Simulation summary

Q: What does r²SCAN give for Ga on the B site (Ga_B) (3-fold site) in Ru2B3 (space group P6_3/mmc) (2.38% Ga-doped)?
A: The lattice parameter a is 2.925 Å, the lattice constant c is 12.81 Å, the doped-site bond distance d_avg, averaged over the 3 nearest neighbours is 2.069 Å and the ΔV/V (per-atom volumes) is 1.480 %.

Q: What does GGA-PBEsol give for Ga substituting for Ge in EuHgGeSe4 (space group Ama2) (1 in 4)?
A: The lattice parameter a is 10.54 Å, the lattice constant b is 10.41 Å, the lattice constant c is 6.629 Å, the doped-site bond distance d_avg, averaged over the 4 nearest neighbours is 2.414 Å and the ΔV/V (per-atom volumes) is -0.483 %.

Q: What does GGA-PBEsol give for KNaGdTaO5 (space group P4/nmm)?
A: The lattice parameter a is 5.639 Å, the lattice constant c is 8.221 Å, the density is 6.102 g/cm^3, the average distance from each atom to its closest neighbor is 2.112 Å and the shortest interatomic distance d_min is 1.851 Å.

Q: What does r2SCAN+D3(BJ) give for Hf2SSe2Te (space group Pm)?
A: The lattice parameter a is 6.431 Å, the lattice constant b is 3.767 Å, the lattice constant c is 6.510 Å, the density is 7.102 g/cm^3, the average distance from each atom to its closest neighbor is 2.631 Å and the Hf–neighbour distance averaged over the 6 closest atoms is 2.685 Å.

Q: What does r²SCAN give for SrZnSn (space group P6_3/mmc)?
A: The lattice parameter a is 4.605 Å and the lattice constant c is 9.218 Å.

Q: What does GGA-PBEsol give for NiCr2O4 (nickel chromite) (space group I4_1/amd) (remark: doubtful: the cells may be in different spin or electronic states, so their differences needn't come from the stated change)?
A: The lattice parameter a is 5.806 Å and the lattice constant c is 8.210 Å.
Measurements on it find a = 5.79, c = 8.546 Å (tetragonal distorted spinel, powder, 100 K, synchrotron XRD).

Task: estimate the r²SCAN result for Bi on the Ge site (Bi_Ge) in GeCr2VSe6 (space group R3) (1 of 4 replaced).
Answer: lattice parameter a 6.508 Å, lattice constant c 17.38 Å, doped-site bond distance d_avg, averaged over the 6 nearest neighbours 2.830 Å and ΔV/V (per-atom volumes) 2.231 %

Task: estimate the GGA-PBEsol result for Al on the Zn site (Al_Zn) in FeIr2Zn (space group P4/mmm) (1 of 8 replaced).
Answer: lattice parameter a 2.726 Å, lattice constant c 7.059 Å, doped-site bond distance d_avg, averaged over the 12 nearest neighbours 2.693 Å and ΔV/V (per-atom volumes) 0.101 %

Task: estimate the r²SCAN result for Bi on the Ge site (Bi_Ge) in La3GeS2 (space group P-3m1) (1 of 4 replaced).
Answer: lattice parameter a 4.318 Å, lattice constant c 10.40 Å, doped-site bond distance d_avg, averaged over the 6 nearest neighbours 3.159 Å and ΔV/V (per-atom volumes) 1.350 %

Task: estimate the r²SCAN result for wurtzite-kesterite Ag2ZnSiS4.
Answer: lattice parameter a 6.427 Å, lattice constant b 6.553 Å and lattice constant c 10.16 Å

Task: estimate the r²SCAN result for Ba3Sc2NbO9 (space group P-3m1).
Answer: lattice parameter a 5.851 Å and lattice constant c 7.190 Å

Q: What does r²SCAN give for Sr2ZnO3 (space group C2/c)?
A: The lattice parameter a is 5.598 Å, the lattice constant b is 10.89 Å, the lattice constant c is 11.91 Å and the cell angle beta (conventional cell) is 93.99 °.

Task: estimate the r²SCAN result for Zr on the Hf site (Zr_Hf) in Hf4AlP (space group I422) (1 of 16 replaced).
Answer: lattice parameter a 6.592 Å, lattice constant c 5.194 Å, doped-site bond distance d_avg, averaged over the 15 nearest neighbours 3.187 Å and ΔV/V (per-atom volumes) 0.300 %

Q: What does GGA-PBEsol give for Pt on the Al site (Pt_Al) in MnAl (manganese aluminum) (space group P4/mmm) (1 of 16 replaced)?
A: The lattice parameter a is 2.707 Å, the lattice constant c is 3.511 Å, the doped-site bond distance d_avg, averaged over the 12 nearest neighbours is 2.640 Å and the ΔV/V (per-atom volumes) is 0.984 %.

Task: estimate the r²SCAN result for Br substituting for As (6-fold site) in WAs2 (space group C2/m) (4.17% Br).
Answer: lattice parameter a 9.159 Å, lattice constant b 3.381 Å, lattice constant c 7.649 Å, doped-site bond distance d_avg, averaged over the 6 nearest neighbours 2.745 Å and ΔV/V (per-atom volumes) 1.390 %

Q: What does r²SCAN give for ScNbGe (space group P4/nmm)?
A: The lattice parameter a is 3.921 Å, the lattice constant c is 7.413 Å, the density is 6.132 g/cm^3, the average distance from each atom to its closest neighbor is 2.798 Å and the shortest interatomic distance d_min is 2.773 Å.